DFT-HSE06 run on NaInHfF6 (space group No. 149) finished: unit-cell parameter a = 5.888 Å, c lattice constant = 5.737 Å, density ρ = 4.147 g/cm^3, nearest-neighbor distance averaged over all atoms = 2.126 Å, shortest In–neighbor distance in the first coordination shell = 2.839 Å, maximum first-shell bond length around indium = 2.839 Å
DFT-r2SCAN run on YAgSn (space group No. 186), +3.6% biaxial strain in the (0001) plane finished: unit-cell parameter a = 4.875 Å, c lattice constant = 7.290 Å, density ρ = 6.982 g/cm^3, nearest-neighbor distance averaged over all atoms = 2.971 Å, shortest Y–neighbor distance in the first coordination shell = 3.113 Å, maximum first-shell bond length around yttrium = 3.645 Å [observed: unstrained YAgSn (P63mc): a = 4.683, c = 7.372 Å (polycrystal, X-ray diffraction)]
DFT-PBEsol run on Pt7Ni (space group Fm-3m), -2% uniaxial strain along [111] finished: unit-cell parameter a = 7.740 Å, density ρ = 20.41 g/cm^3, nearest-neighbor distance averaged over all atoms = 2.711 Å, shortest Pt–neighbor distance in the first coordination shell = 2.711 Å, maximum first-shell bond length around platinum = 2.761 Å, average lateral strain = 0.733 %
DFT-PBEsol run on Ge6S3Se2Te (space group No. 8) finished: unit-cell parameter a = 12.82 Å, cell parameter along the b axis = 3.889 Å, c lattice constant = 11.21 Å, density ρ = 5.271 g/cm^3, nearest-neighbor distance averaged over all atoms = 2.568 Å, angle β between the conventional lattice vectors a and c = 112.8 deg
DFT-PBEsol run on Gd2CuO4 (space group No. 139) finished: unit-cell parameter a = 3.858 Å, c lattice constant = 11.78 Å, density ρ = 8.370 g/cm^3, nearest-neighbor distance averaged over all atoms = 2.118 Å [observed: a = 3.892, c = 11.878 Å (diffraction)]
DFT-r2SCAN run on Ag3Sn (space group No. 194) finished: unit-cell parameter a = 6.037 Å, c lattice constant = 4.784 Å, density ρ = 9.729 g/cm^3, nearest-neighbor distance averaged over all atoms = 2.949 Å [observed: a = 2.98 Å (hcp); Ag3Sn (Pmmn): density 9.83 g/cm³ (aged filings)]
DFT-HSE06 run on SrCaFeN2 (space group No. 12) finished: unit-cell parameter a = 11.87 Å, cell parameter along the b axis = 4.946 Å, c lattice constant = 7.693 Å, density ρ = 3.880 g/cm^3, nearest-neighbor distance averaged over all atoms = 2.129 Å, angle β between the conventional lattice vectors a and c = 126.7 deg
DFT-r2SCAN run on Ba3FeTa2O9 (space group No. 164), -3% biaxial strain in the (0001) plane finished: unit-cell parameter a = 5.601 Å, c lattice constant = 7.259 Å, density ρ = 8.198 g/cm^3, nearest-neighbor distance averaged over all atoms = 2.138 Å, shortest Ta–neighbor distance in the first coordination shell = 1.929 Å, maximum first-shell bond length around tantalum = 2.052 Å
DFT-PBEsol run on Fe4Co6NiPd5 (space group No. 2) finished: unit-cell parameter a = 5.153 Å, cell parameter along the b axis = 5.153 Å, c lattice constant = 8.521 Å, density ρ = 10.01 g/cm^3, nearest-neighbor distance averaged over all atoms = 2.519 Å
DFT-r2SCAN run on Pt8Sn (space group No. 139) finished: unit-cell parameter a = 8.421 Å, c lattice constant = 3.995 Å, density ρ = 19.68 g/cm^3, nearest-neighbor distance averaged over all atoms = 2.804 Å
DFT-PBEsol run on Ca2MgTe3 (space group Immm) finished: unit-cell parameter a = 4.350 Å, cell parameter along the b axis = 6.218 Å, c lattice constant = 13.08 Å, density ρ = 4.574 g/cm^3, nearest-neighbor distance averaged over all atoms = 3.038 Å
DFT-PBEsol run on Fe3Ir2PdNi6 (space group No. 25), +2.4% biaxial strain in the (001) plane finished: unit-cell parameter a = 3.673 Å, cell parameter along the b axis = 3.702 Å, c lattice constant = 10.52 Å, density ρ = 11.73 g/cm^3, nearest-neighbor distance averaged over all atoms = 2.508 Å, shortest Ni–neighbor distance in the first coordination shell = 2.447 Å